DFT results

Crystal & Symmetry & experiment & Functional & Incompressibility [GPa] \\
\hline
wurtzite BP & P63mc & BP (zinc blende, F-43m): bulk modulus = 173 GPa (elastic measurements) & LDA & 175 \\
Pb$_4$Te$_3$Se & Pm$\bar{3}$m & - & PBEsol & 47 \\
CsCl-type CuSc & - & - & r2SCAN & 96 \\
Be & P6$_3$/mmc & bulk modulus = 116 GPa & PET-OMAD-S (machine-learned potential) & 119 \\